crystal & space group & case & lab value & theory & remark & computed band gap [eV] \\
\hline
orthorhombic strontium calcium tin oxide SrCaSnO$_4$ & Pmc2$_1$ & - & - & HISS & - & 5.3 \\
tetragonal AlAs$_4$BGaIn & I$\bar{4}$ & - & - & SCAN & - & 1.2 \\
AgAuCuVTe4 & P222 & - & - & DFT-HSE06 & - & 1.1 \\
WPt2 & Immm & - & - & PBEsol+SOC & - & 0.0 \\
RbBa2O6At & R-3 & - & - & HISS & - & 4.2 \\
rhombohedral CoIr$_3$Sb$_4$Te$_4$ & R3 & +2.4% (0001) biaxial strain & - & HSE03 & - & 0.9 \\
Ag2Cu5Al & I4/mmm & - & - & DFT-HSE06 & - & 0.0 \\
orthorhombic beryllium zinc selenide BeZnSe$_2$ & Pna2$_1$ & at 6 gigapascals & - & DFT-r2SCAN & - & 3.3 \\
zinc blende Si$_{0.5}$Ge$_{0.5}$ & F$\bar{4}$3m & (111) plane strained biaxially by +1.5%, remaining dimensions unchanged & Si0.5Ge0.5 (alloy, amorphous): optical gap = 1.43 eV (film, hydrogenated a-Si,Ge:H, about 50 at.% Ge, magnetron sputtered, Tauc plot) & TASK & - & 1.1 \\
AuZn & Pmma & - & AuZn (CsCl type, Pm-3m): band gap = 0 eV (a metal, no gap) & HSE12s & - & 0.0 \\
rhombohedral As$_7$BGa$_6$ & R3m & - & - & N12 & doubtful: the gap is so narrow that the bands may be crossed or inverted & 0.0 \\
monoclinic strontium calcium selenide SrCa$_5$Se$_6$ & C2/m & - & - & N12-SX & - & 3.0 \\
cubic intermetallic ScLaNi$_4$ & F$\bar{4}$3m & - & - & DFT-HSE06 & - & 0.0 \\
In3BP3Sb & Amm2 & - & - & HSEsol+SOC & - & 0.8 \\
hexagonal ordered W$_{0.75}$Mo$_{0.25}$S$_2$ & P$\bar{6}$m2 & - & W0.75Mo0.25S2 (alloy, P63/mmc): optical gap = 1.9 eV (1 layer, reflectance contrast at room temperature) & DFT-HSE06 & - & 1.4 \\
ZrS2 & R-3m & -1% biaxial strain in the (0001) plane & unstrained ZrS2 (1T, P-3m1): band gap = 1.68 eV & HSE06+D3(BJ) & - & 1.6 \\
tetragonal sodium mercury selenide Na$_2$HgSe$_2$ & I4/mmm & - & - & GLLB-SC & - & 2.6 \\
tetragonal intermetallic LaNiGa & P4/nmm & - & - & WC & - & 0.0 \\
monoclinic C$_3$N$_6$Sn$_2$Zn & C2/m & at 16 gigapascals & - & HISS+SOC & - & 0.8 \\
monoclinic Br$_2$IIn & Cm & - & - & HSE06+D3 & - & 3.1 \\
rhombohedral indium gallium arsenide InGa$_6$As$_7$ & R3m & in the unit cell of InGa$_6$P$_7$ & - & revPBE0+SOC & - & 2.1 \\
monoclinic PdS$_2$SeSn & C2/m & - & - & DFT (LDA) & - & 0.7 \\
tetragonal intermetallic TaRhNi$_2$ & P4/mmm & - & - & N12-SX & - & 0.0 \\
tetragonal tantalum niobium silicide TaNb$_2$Si$_2$ & P4/mbm & - & - & DFT-HSE06 & - & 0.0 \\
FrGaO2 & I-42d & -1.2% biaxial strain in the (001) plane & - & HSE12 & - & 5.1 \\
wurtzite GaAs & P63mc & -1.5% biaxial strain in the (11-20) plane & unstrained GaAs (F-43m): band gap = 1.43 eV (bulk) & DFT-HSE06 & - & 1.3 \\
cinnabar-type HgSe & P3221 & - & HgSe (F-43m): band gap = 0.0 eV (zero-gap material) & r2SCAN+D3(BJ) & - & 1.1 \\
rhombohedral AlAsBi$_4$Ga$_4$ & R3m & in the unit cell of Ga$_4$AlAsSb$_4$ & - & HSEsol & - & 0.0 \\
Cu2InAlO4 & C2/m & - & - & r2SCAN-L & - & 1.2 \\
BaNiRhP2 & I-4m2 & - & - & r2SCAN+rVV10 & - & 0.0 \\
InAl3P3Sb & Pmm2 & +3% biaxial strain in the (001) plane & - & DFT-HSE06 & - & 1.6 \\
tetragonal rubidium sodium lithium selenide RbNaLi$_2$Se$_2$ & P4mm & - & - & DFT-HSE06 & - & 2.9 \\